Crystal  Space group  Case  measured  Functional  Atomic volume [Å^3/atom]
Mg₂HfZr₃In₆  No. 107  at a pressure of 3 GPa  -  r2SCAN+SOC  21.2
Ti₃Ir₂Ga₃  No. 189  -  -  HSE06  15.7
TaNi₅  No. 216  -  -  SevenNet-0 (machine-learned potential)  11.9
GeZr₂O₆  No. 8  -  -  BEEF-vdW  12.9
Sc₂AlGaN₄  No. 12  (001) in-plane biaxial strain of +1.2%  -  r2SCAN  10.2
Nb₂Os  No. 164  -  -  LDA  15.9
half-Heusler TaIrGe  -  (110) in-plane biaxial strain of +0.8%  -  r2SCAN  18.0
Al₇P₂As₄Sb  No. 160  -  -  PBEsol  23.0
wurtzite CdSe  P63mc  -2% biaxial strain in the (10-10) plane  unstrained CdSe (P63mc): volume = 28.05 Å³/atom (diffraction)  LDA  27.1
MgSnO₃  No. 11  -  -  optB88-vdW  13.9
LaAgSi  No. 109  (001) in-plane biaxial strain of +2.4%  -  mBEEF  24.3
MgPtCuGa  F-43m  -  -  revTPSS  14.3
Na₆OSe₂  No. 164  -  -  r2SCAN+D4  19.8
TiRhCuSn  No. 216  -  -  TPSSh  15.2
Al4N3Sb  Pm  -  -  PET-OMat-S (machine-learned potential)  15.4
B3P2Sb  Imm2  at 2 GPa  -  PBEsol  13.2